Compound  Space group  System  Theory  Remark  Result  lab value
W$_2$YLaN$_6$  Amm2  -  PET-OMAD-S+D3(BJ) (machine-learned potential)  -  formation enthalpy -1.0 eV atom⁻¹  -
SnGeAs$_2$  I$\bar{4}$2d  -  PET-MAD-S 1.6 (machine-learned potential)  doubtful: it relaxed to a cell whose proportions differ from the given one's by over 8%; without LO-TO splitting  maximum zone-center phonon frequency (no LO-TO splitting) 252 1/cm  -
Ta$_3$As$_5$  Cmcm  -  PBEsol  -  average volume per atom 18 Å3/atom  -
CuAgLaCa  F$\bar{4}$3m  -  r²SCAN  -  average volume per atom 25 Å3/atom  -
Al$_2$InBN$_4$  P$\bar{4}$2m  +1% biaxial strain parallel to (001)  PBEsol  -  E$_{strain}$ 1.907 meV/atom; average in-plane stress (tensile positive) 3.120 GPa  -
Zn$_5$MgTe$_6$  P3m1  -  r²SCAN  -  lowest zone-center optical phonon frequency (negative if imaginary) 23.94 1/cm; ε$_∞$ (isotropic average) 7.166; direction-averaged n(0) 2.677  -
MgHgS2  P3m1  -  GW (G₀W₀@r²SCAN)  -  calculated band gap 1.8 eV  -
K2HgSnSSe3  Cm  -  PBEsol  doubtful  hole effective mass (harmonic mean over directions) 1.122 m_0  -
SnTaTi$_2$  Ama2  -  r²SCAN  doubtful  λ$_e$-ph 1.415; electron mean free path at 300 K 0.787 nm  -
Zr$_2$S$_4$Br$_3$Cl  P1  -  rVV10  without LO-TO splitting  maximum zone-center phonon frequency (no LO-TO splitting) 517 1/cm  -
ZrTiO$_4$  Pmc2$_1$  -  HSE06  -  calculated band gap 4.3 eV  ZrTiO4 (alloy, Pbcn): band gap = 3.65 eV (diffuse reflectance at room temperature)
AlInSc$_2$N$_4$  Cmmm  -  PET-OMAD-S (machine-learned potential)  without LO-TO splitting  maximum zone-center phonon frequency (no LO-TO splitting) 646 1/cm  -